Computed values

crystal  symmetry  theory  volume per atom [Å³ per atom]  observed
SrNi₄As₃  P4/mmm  DFT-r2SCAN  17  -
Sr₂PdIn₆  P-3m1  DFT-r2SCAN  26  -
ZrFeNiSi₂  I-4m2  DFT-r2SCAN  14  -
VMnCoPt  Pmmm  DFT-r2SCAN  13  -
Co₂ZnAl₃  P4/mmm  DFT-r2SCAN  13  -
YCu₂Zn₄  I4/mmm  DFT-r2SCAN  15  -
K3Mg2PuCl9  C2/m  r²SCAN+rVV10  27  -
Sn₅(BF₄)F₉  P2₁/c  r²SCAN+rVV10  16  volume = 16.84 Å³/atom (diffraction)
CrNi₅Ir₂  Pbam  DFT-r2SCAN  12  -
CsRb2K(TeO3)2  P321  DFT-r2SCAN  24  -
MnZrO₄  P2/c  r²SCAN+U  10  -
Mg₃Pt₂Al  Fd-3m  DFT-r2SCAN  17  volume = 17.12 Å³/atom (diffraction)
Fr₃BrF₂  Immm  r²SCAN+rVV10  36  -
Mg₃In₃Ga₂  C2/m  DFT-r2SCAN  22  -
Y₃Mg₃PdGe₂  P-62m  DFT-r2SCAN  22  -
LaNdN2  R-3m  DFT-r2SCAN  18  -